Computed values

Task: estimate the HSE06 result for KNbO3 (space group P4mm) (-1% biaxial strain in the (110) plane).
Answer: V/N 12.8 Å³ per atom
Experiment gives unstrained KNbO3 (P4mm) a volume of 12.98 Å³/atom (diffraction).

Task: estimate the r²SCAN result for Ti5Al3C (space group #193) (at the lattice parameters of Zr5Al3C).
Answer: ⟨d_NN⟩ 2.570 Å and Ti-site bond distance averaged over the first neighbor shell 2.692 Å

Task: estimate the PET-OMat-S (machine-learned potential) result for WMo2SiN2 (space group #99) (remark: without LO-TO splitting).
Answer: ω_max(Γ) 530 cm^-1

Q: What does PBEsol give for Cd2Sc3AlO8 (space group R-3m)?
A: The direction-averaged hole mass m_h (harmonic mean) is 0.866 m₀.

Q: What does SOGGA give for WGaBr6 (space group #216)?
A: The DOS within ~0.2 eV of E_F is 0.783 states/eV per atom.

Task: estimate the r²SCAN result for AgVF6 (space group #148).
Answer: bulk modulus B 20 GPa

Task: estimate the PET-OMAD-S (machine-learned potential) result for Ga4AlAs2Sb3 (space group Imm2) (remark: without LO-TO splitting).
Answer: ω_max(Γ) 333 cm^-1

Q: What does evGW0@PBEsol give for Na4AlGa3O8 (space group #1) (at the lattice parameters of Cu4AlGa3O8)?
A: The calculated band-gap energy is 6.37 eV.

Q: What does HSE06 give for YAl3B4O12 (space group #155) (under 16 GPa pressure)?
A: The unit-cell parameter a is 9.131 Å, the lattice parameter c is 6.945 Å, the density is 4.024 g/cm³ and the ⟨d_NN⟩ is 1.469 Å.
Experiment gives YAl3B4O12 (R32) at ambient pressure a = 9.295 Å. Experiment gives YAl3B4O12 (huntite type, R32) at ambient pressure a density of 3.72 g/cm³ (single crystal).

Task: estimate the PBEsol result for Sr2ScAuO6 (space group #225) (under 9 GPa pressure).
Answer: V/N 12.1 Å³ per atom

Q: What does r²SCAN give for SrPd2In (space group Pmma) (-1% biaxial strain in the (001) plane)?
A: The unit-cell parameter a is 5.603 Å, the cell parameter along the b axis is 4.424 Å, the lattice parameter c is 7.277 Å, the density is 7.647 g/cm³, the ⟨d_NN⟩ is 2.790 Å and the minimum first-shell coordination distance d_min of Pd is 2.681 Å.

Q: What does LDA give for C2H10BN (space group #14)?
A: The electron band mass is 1.52 m₀.

Task: estimate the r²SCAN result for Pb2Cd2ZnSe5 (space group #8).
Answer: calculated minimum vertical band gap 1.726 eV

Q: What does PBEsol give for Ag4AlGa (space group #26)?
A: The bulk modulus B is 108 GPa.

Task: estimate the r²SCAN result for HfNi4S4 (space group #121).
Answer: density 6.081 g/cm³, ⟨d_NN⟩ 2.221 Å, unit-cell parameter a 5.329 Å, lattice parameter c 10.41 Å and mean distance between the hafnium site and the 4 closest atoms 2.392 Å

Q: What does optB88-vdW give for rock-salt zirconium carbide?
A: The V/N is 13.1 Å³ per atom.
When it is measured, the volume is 12.98 Å³/atom (298 K, diffraction).

Q: What does DD-r2SCANH give for InGaCl6 (space group C2)?
A: The absorption edge at α = 10 μm⁻¹ is 7.062 eV, the reflectance at 589 nm is 7.603 %, the real part of the complex refractive index at 589 nm is 1.761, the imaginary refractive index (589 nm) is 0.000, the real part of the complex refractive index at 193 nm is 2.072 and the imaginary refractive index (193 nm) is 0.000.

Task: estimate the r²SCAN result for LiAuH2S2 (space group #6) (under 3 GPa pressure).
Answer: electron band mass 0.26 m₀

Task: estimate the HSE06 result for Cd3Mg3S2Se4 (space group P3m1) (-1% uniaxial strain along [11-20]).
Answer: calculated band-gap energy 2.22 eV

Q: What does r²SCAN give for Ba2N6BrCl (space group #6)?
A: The heat of formation is -1.06 eV atom⁻¹.

Task: estimate the r²SCAN result for Y2NiO4 (space group #139).
Answer: electron band mass 0.54 m₀

Q: What does LDA give for PuIr3B2 (space group #191) (+2.4% biaxial strain parallel to (0001))?
A: The V/N is 13.3 Å³ per atom.

Q: What does BEEF-vdW give for BaMg4GeSi2 (space group #123)?
A: The DOS within ~0.2 eV of E_F is 0.146 states/eV per atom.

Q: What does SCAN give for Ta2NbC3 (space group #65) (remark: doubtful: it includes the strain energy of another functional's geometry)?
A: The energy difference ΔE with respect to the Cmcm ordered configuration is 0.921 meV/atom.